DFT results

Sb2SSe2 in P3m1, at 3 GPa by LDA+SOC (remark: doubtful: the gap is so narrow that the bands may be crossed or inverted) => calculated bandgap 0.07 eV [expt.: Sb2SSe2 (alloy, Pnma): band gap = 1.25 eV (nanostructure, optical absorption)]
calcite-type MnCO3, -0.5% strain applied along the [11-20] axis by DFT-PBEsol => mean lateral strain ε_lat 0.185 %
Ge2SbGaTe5 in P3m1 by rev-vdW-DF2 => E_f -0.12 eV per atom
Ga2InScO6 in R3 by MACE-MPA-0 (machine-learned potential) (remark: without LO-TO splitting) => highest phonon wavenumber at q = 0 (without LO–TO splitting) 626 cm-1
Te in Pm-3m by DFT-PBEsol => cell volume per atom 31.2 Å³/atom [expt.: Te (P3221): volume = 33.77 Å³/atom (diffraction)]
hcp Ir in P6_3/mmc by optB88-vdW => cell volume per atom 14.7 Å³/atom [expt.: Ir (Fm-3m): volume = 14.15 Å³/atom (diffraction)]
FePt in Pm-3m by WC (remark: not the ground state) => net magnetization 1.70 Bohr magnetons per atom [expt.: FePt (L1_0, P4/mmm): saturation moment per atom = 1.7 μB (approximate value, magnetometry)]
ordered NaBr0.75Cl0.25 in Pm-3m, fixed Ag4Br3Cl cell by DFT-PBE => calculated bandgap 4.54 eV
SrLi4Se2I2 in P4/mmm by WC => calculated bandgap 2.06 eV
L10 NiFe by DFT-PBEsol => E_f -0.05 eV per atom
Sn3GeSi2N8 in C2, uniaxially strained by +1.6% along [010], zero transverse strain by DFT-PBE => calculated Eg^dir 0.901 eV
InSb, (111) biaxial strain, ε∥ = +2%, ε⊥ = 0 by DFT-HSE06 (remark: doubtful: the gap is so narrow that the bands may be crossed or inverted) => calculated bandgap 0.05 eV [expt.: unstrained InSb (ZnS type, F-43m): band gap = 0.17 eV (298 K)]
zinc-blende GaAs in F-43m, -3% uniaxial strain along [001] by WC (remark: without LO-TO splitting) => highest phonon wavenumber at q = 0 (without LO–TO splitting) 269 cm-1 [expt.: unstrained GaAs (F-43m): highest zone-centre phonon = 267.5 cm⁻¹ (zone-centre TO phonon)]
AlGa2YN4 in Pm by DFT-PBE => cell volume per atom 13.0 Å³/atom
La2Ni5Cu5 in Amm2, -4.5% biaxial strain in the (001) plane by DFT-PBE => unit-cell edge length a 7.759 Å, lattice parameter b 4.854 Å, c 9.196 Å, density 8.524 g/cm^3, mean nearest-neighbour distance 2.495 Å, min. Ni–1NN distance 2.425 Å
TaNb2VO10 in Amm2 by DFT-PBEsol (remark: doubtful) => effective mass of electrons 1.07 m_e
Zn2Mg6Te7Se in Imm2 by DFT-PBEsol => unit-cell edge length a 8.402 Å, lattice parameter b 11.34 Å, c 8.428 Å, density 5.163 g/cm^3, mean nearest-neighbour distance 2.678 Å, min. Mg–1NN distance 2.593 Å
cubic MoC in Fm-3m by SevenNet-0 (machine-learned potential) => polycrystalline longitudinal sound velocity 6.886 km s⁻¹, transverse sound velocity vt of the polycrystalline aggregate 2.085 km s⁻¹, Debye temperature (elastic) 323.1 K [expt.: MoC (phase not stated): Debye temperature = 620 K]
TaW2 in Fmmm, +1.2% uniaxial strain along [001] by EAM (force field) => cell volume per atom 16.5 Å³/atom
Zr3Cl4F2, sheet by HSE06@PBE => ionization energy 4.15 eV
SnCuAg2 in Pm, (001) biaxial strain, ε∥ = +2.4%, ε⊥ = 0 by DFT-r2SCAN => density of states within about 0.2 eV of the Fermi energy 0.279 states/eV per atom, direction-averaged in-plane stress σip (positive for tension) 4.314 GPa
Ta3W in P4/mmm by DFT-PBE => C33 310.8 GPa, C44 77.26 GPa, Hill-averaged Poisson ratio 0.347, polycrystalline longitudinal sound velocity 4.301 km s⁻¹, transverse sound velocity vt of the polycrystalline aggregate 2.082 km s⁻¹, Debye temperature (elastic) 268.2 K
Al2O3 in R-3 by SevenNet-0 (machine-learned potential) => cell volume per atom 9.2 Å³/atom [expt.: Al2O3 (R-3c): volume = 8.48 Å³/atom (diffraction)]
AlGa5N6 in P3m1, -0.5% strain applied along the [11-20] axis by DFT-PBEsol => effective mass of electrons 0.20 m_e